First-principles data

Si2SnGe (Cc), -2% uniaxial strain along [001]; DFT (LDA); volume per atom: 22.7 Å3/atom
Cd3MgSeTe3 (Pmm2); OFR2; theoretical bandgap energy: 1.18 eV
K2SnSeTe (P21/m); PET-OMat-S+D3(BJ) (machine-learned potential); Voigt–Reuss–Hill shear modulus: 7.75 GPa; E_Hill: 19.92 GPa; highest Γ-point phonon frequency of the simulation cell: 218.7 cm^-1; ν_VRH: 0.285; isotropic aggregate V_P: 2.711 km s⁻¹; polycrystalline shear wave velocity: 1.486 km s⁻¹
Ag2CdSnSe2Te2 (Fmm2); DFT (r2SCAN); min. optical phonon freq. at Γ (imag. as negative): 24.61 cm^-1
ZrNbTiN₃ (P6₃22); DFT (r2SCAN); density of states within about 0.4 eV of the Fermi energy: 0.536 states/eV per atom
K₂LiAs (R3m); DFT-PBEsol; ΔE_f: -0.40 eV per atom
hexagonal HgO, +4.5% biaxial strain in the (11-20) plane, other dimensions held; rVV10 (remark: without LO-TO splitting); top zone-centre optical mode: 535 cm^-1
SrScSb (I4/mmm); MACE-MPA-0 (machine-learned potential); ΔE_f: -0.80 eV per atom
Cu₂TlAlSe₄ (I-42m); DFT (LDA); ΔE_f: -0.40 eV per atom
TiPdAl (P63/mmc); vdW-DF3-opt1; density of states within about 0.2 eV of the Fermi energy: 0.718 states/eV per atom
Ga₂Te₃ (I4₁md), +1.5% biaxial strain in the (001) plane, other dimensions held; DFT (r2SCAN) (remark: without LO-TO splitting); top zone-centre optical mode: 249 cm^-1
Ra₂AsI (R-3m), -2% uniaxial strain along [11-20]; DFT (r2SCAN); energy relative to the unstrained structure: 1.898 meV/atom; axial stress under uniaxial loading (tensile positive): -0.656 GPa
rhombohedral Ba₂BiSbO₆; PBEsol+D3(BJ); volume per atom: 15.6 Å3/atom [experiment: volume = 15.66 Å³/atom (diffraction)]
BaIn₂P₂ (R-3m); PBEsol on HSE06 bands + spin-orbit coupling; directionally averaged electron mobility at room temperature: 1807 cm2/V·s; μ_n (⊥ c, T = 300 K): 1678 cm2/V·s; c-axis component of the electron mobility tensor at room temperature: 2067 cm2/V·s; direction-averaged hole drift mobility at room temperature: 641.5 cm2/V·s; hole mobility within the (001) plane at room temperature: 347.7 cm2/V·s; μ_h along c at room temperature: 1229 cm2/V·s
TaTiW₂ (P2/m); DFT (r2SCAN); average nearest-neighbor distance at the 8-coordinate Ti site: 2.772 angstrom
beta1-Cu₃Al, +1.5% uniaxial strain along [111], other dimensions held; EAM (force field) (remark: without LO-TO splitting); top zone-centre optical mode: 386 cm^-1
FrPtF₆ (R-3m), +2% biaxial strain in the (0001) plane, other dimensions held; vdW-DF-cx; density of states within about 0.2 eV of the Fermi energy: 1.732 states/eV per atom
K₂ZnPbO₄ (P2/m); DFT (r2SCAN); orientationally averaged effective hole mass (harmonic average): 1.428 m_e
Y₂ZrP₃ (I4/mmm), +1% biaxial strain in the (001) plane, other dimensions held; hybrid DFT (HSE06); density of states within about 0.2 eV of the Fermi energy: 0.233 states/eV per atom; energy relative to the unstrained structure: 3.578 meV/atom; average in-plane stress (tensile positive): 2.701 GPa
CdY₂SiO₆ (R-3); DFT-PBEsol; static dielectric constant: 17.4
As₄Te₅ (P2₁/m); rVV10; mass per unit volume: 5.148 g/cm^3; mean distance to the closest neighbouring atom: 2.648 angstrom; lattice parameter along the a axis: 8.065 angstrom; cell parameter along the b axis: 8.651 angstrom; c: 8.843 angstrom; β (conventional cell): 101.3 degrees
BeZn3SeTe3 (Amm2); MACE-MPA-0 (machine-learned potential); ΔE_f: -0.51 eV per atom
AuPd (P-6m2), on the lattice of PtPd; DFT (r2SCAN); mean distance to the closest neighbouring atom: 2.738 angstrom; average nearest-neighbor distance at the 12-coordinate Au site: 2.782 angstrom
Mg₂AuAlTe₄ (I-42m); DFT-PBEsol; theoretical smallest valence-to-conduction band gap at the same k-point: 1.145 eV
Sc₂PBi (P6₃/mmc); DFT (r2SCAN); volume per atom: 22.6 Å3/atom
BaLaCu₄ (P6/mmm); HSE12s; volume per atom: 23.9 Å3/atom
PdAuAgCu (I-4m2); PET-OMat-S (machine-learned potential); min. optical phonon freq. at Γ (imag. as negative): 102.8 cm^-1
Mg₂ZrO₄ (Imma); hybrid DFT (HSE06); theoretical bandgap energy: 5.53 eV
Ag2InBSe4 (I-4); DD-r2SCANH; theoretical smallest valence-to-conduction band gap at the same k-point: 1.768 eV
Te₂O₃F₂ (P-1); r2SCAN+D3(BJ); volume per atom: 14.4 Å3/atom
NbRuZn (P63/mmc); DFT (r2SCAN); ΔE_f: 0.11 eV per atom
ordered SnSe₀.₂₅Te₀.₇₅ (Pmmm); DFT-PBEsol; ΔE_f: -0.32 eV per atom